1. W₂Ti₂B₄C₃ [R-3m, #166]: r²SCAN magnetic moment per atom 0.00 μB per atom
2. Al₃YC₃ [R3m, #160]: r2SCANh theoretical energy band gap 0.86 eV
3. RbReO4 [I41/a]: G0W0@r2SCAN theoretical difference between the direct and fundamental G0W0 band gaps without excitonic effects 0.00 eV
4. LiSbO₃ [Pnna, #52], Li-site Mg: a hydrogen-like model (on r2SCAN's band mass) (remark: a hydrogen-like estimate) E_C − E_D of the dopant (HSE06) 0.04 eV, deepest defect level from the nearest band edge (HSE06) 0.04 eV
5. ordered CdSe₀.₂₅S₀.₇₅ [I-42m, #121]: r²SCAN magnetic moment per atom 0.00 μB per atom
6. HgZn15Ga2Al2S16Cl12 [P-4], (001) surface: HSE06, as a correction to r2SCAN+rVV10 ionization energy of the lowest-energy surface (HSE06) 6.65 eV, HSE06 electron affinity 3.93 eV
7. NbGdO₄ [I4₁/amd, #141]: r²SCAN B_0 132 GPa [expt.: NbGdO4 (C2/c): bulk modulus 164 GPa (powder, high-pressure X-ray diffraction)]
8. Ni₂Co₉Si₂₆ (0001) [P-3m1, #164]: the study of adsorption in HSE06+D4 (starting from r2SCAN's structures) hydrogen adsorption energy E_ads at the HSE06-D4 level -0.67 eV, sulfur adsorption energy E_ads at the HSE06-D4 level -0.49 eV, hydrogen adsorption energy minus sulfur adsorption energy using HSE06 with the D4 dispersion correction -0.18 eV
9. NdCsS₂ (10-14) [R-3m, #166]: r2SCAN+rVV10 (remark: 4f levels left out) ionisation energy 4.54 eV
10. CaBaCsH₃S (001) [P4/nmm, #129]: r²SCAN ionisation energy 3.41 eV
11. Ta₄Ba₅O₁₄ [C2/m, #12]: r²SCAN calculated density 7.81 g/cm³, energy relative to competing phases 74 meV per atom, E_coh 6.72 eV/atom
12. perovskite VSrO₃: r²SCAN formation energy per atom -3.05 eV/atom